Simulation summary

DFT (r2SCAN) gives a (111)-oriented L12 YIn3 surface (8.1 Å film) a computed band-gap energy of 0.00 eV. Measurements on bulk YIn3 (Pm-3m) find a band gap of 0 eV (a metal, no gap).

hybrid DFT (HSE06) gives a two-dimensional crystal of Bi4Sb2STe8 [C2/m] (2 layers) a computed band-gap energy of 0.87 eV.